WCl4 in C2/m; vdW-DF3-opt2; magnetic moment 0.00 μB/atom
L12 AlZr3; PBE+D3; magnetic moment 0.00 μB/atom
GaLiO2 in Pna21; DFT-r2SCAN; atomic volume 10.8 Å3/atom [experiment: volume = 10.75 Å³/atom (diffraction)]
B3 BeSe; revTPSS; a-axis lattice constant 5.167 Å [experiment: a = 5.137 Å]
C15b Ni5Zr; vdW-DF3-opt2; magnetic moment 0.00 μB/atom
B33 PtHf; PET-OMATPES (a learned potential that was trained on r2SCAN), at its own relaxed structure and not DFT's; atomic volume 18.5 Å3/atom [experiment: PtHf (Pm-3m): volume = 16.85 Å³/atom (diffraction)]
magnetite (Fe3O4); r2SCAN+D4; spin moment at the Fe site 3.63 Bohr magnetons [experiment: ordered moment = 4 μB (powder, for Fe, 298 K, A (tetrahedral) site, room temperature uncertain)]
helvite (Mn4Be3Si3O12S); optB88-vdW; elastic constant C33 160 GPa; elastic constant C44 51.5 GPa; elastic constant C66 51.5 GPa
MoNa3O4Cl in P4/nmm; MS2; atomic volume 16.4 Å3/atom [experiment: volume = 16.66 Å³/atom (296 K, diffraction)]
NaSc(SeO3)2 in Pnma; DFT-PBE; formation energy from the elements -1.72 eV per atom
α-Li3BO3; HSE06+D3; a-axis lattice constant 3.168 Å; cell parameter along the b axis 9.030 Å; c 8.169 Å; lattice parameter β 100.64 °
alpha-WB in I41/amd; r2SCAN, Reuss's bound at 300 K; bulk modulus B_0 350 GPa [experiment: bulk modulus = 381 GPa (powder, radial X-ray diffraction in a diamond anvil cell to 36 GPa)]
PtS in P42/mmc; SCAN; theoretical band-gap energy 0.82 eV [experiment: band gap = 1.4 eV (powder, diffuse reflectance)]
δ-MoN in P63mc; vdW-DF3-opt2; formation energy from the elements -0.63 eV per atom [experiment: MoN (phase not stated): formation enthalpy = -17 kcal/mol]
Eu3Fe5O12 in Ia-3d; DFT-HSE06; atomic volume 12.2 Å3/atom [experiment: volume = 12.20 Å³/atom (diffraction)]
α-Cr2O3; r2SCAN+U, harmonic (remark: without LO-TO splitting); ω_max(Γ) 678 1/cm
CuMnO2 in C2/m; SCAN; atomic volume 11.4 Å3/atom [experiment: volume = 11.38 Å³/atom (diffraction)]
alpha-Bi2Mg3 in P-3m1; revTPSS; formation energy from the elements -0.24 eV per atom [experiment: formation enthalpy = -150 kJ/mol (298 K, thermochemical tables)]
tetragonal scheelite VBiO4; DFT-HSE06; theoretical band-gap energy 3.41 eV
Ni3V2O8 in Cmce; BEEF-vdW; isotropic shear modulus 60.1 GPa; E_iso 155 GPa; isotropic Poisson's ratio 0.286; elastic constant C11 190 GPa; elastic constant C12 76.7 GPa; elastic constant C13 80.5 GPa
LiF; DFT-PBE; theoretical direct gap E_g^dir 8.83 eV [experiment: band gap = 13.6 eV (direct)]
Mn3Si in Fm-3m; r2SCAN+rVV10; atomic volume 11.2 Å3/atom [experiment: volume = 11.71 Å³/atom (diffraction)]
rhombohedral TiF3; r2SCAN-L; atomic volume 14.1 Å3/atom [experiment: volume = 14.53 Å³/atom (diffraction)]
tetragonal CsAuBr3 perovskite in I4/mmm; r2SCANh; formation energy from the elements -1.06 eV per atom